| Formula | Space group | System | observed | Theory | Calculated energy band gap [eV] |
|---|---|---|---|---|---|
| InNaO6Te2 | Pbca | with r2SCAN cell and atomic positions | - | G0W0@r2SCAN, plus r2SCAN's shift by spin-orbit coupling | 5.07 |
| defect stannite HgIn2Te4 | - | - | band gap 0.9 eV (defect stannite, single crystal, 300 K, direct, E perpendicular to c, electroreflectance) | HSE06 | 1.21 |
| CuIn3K2Se6 | C2/c | using the r2SCAN-rVV10 relaxed structure | - | HSE06 with spin-orbit coupling | 1.76 |
| CsGdCdSe3 | Cmcm | on the r2SCAN+rVV10 structure | band gap 2.6 eV (single crystal, (010) face) | r2SCANh | 3.25 |
| Al4B14Ba6O33 | P-1 | with r2SCAN cell and atomic positions | - | r2SCAN with spin-orbit coupling | 5.14 |
| rocksalt AsYb | - | with r2SCAN cell and atomic positions | band gap 0 eV (a metal, no gap) | HSE06 | 0.00 |
| chalcopyrite MgP2Si | I-42d | - | band gap 2.34 eV (chalcopyrite, UV-vis-NIR transmittance) | LAK | 2.09 |
| GaTe2Tl | I4/mcm | - | band gap 0.84 eV (thermal gap from electrical transport) | B3LYP | 1.63 |
| Br9Cs3Sb2 | P-3m1 | using the r2SCAN-rVV10 relaxed structure | optical gap 2.31 eV (layered vacancy-ordered perovskite, powder, UV-vis reflectance) | GLLB-SC | 2.94 |
| B20 FeSi | - | - | band gap 0.06 eV (cubic, single crystal, electrical resistivity) | vdW-DF2 | 0.19 |
| rutile SnO2 | P42/mnm | on the r2SCAN structure | band gap 3.7 eV (rutile, 0 K) | G0W0@HSE06 | 3.82 |
| Ba3GeS5 | Pnma | using the r2SCAN-rVV10 relaxed structure | band gap 3.0 eV (orthorhombic, single crystal) | HSE06 | 3.19 |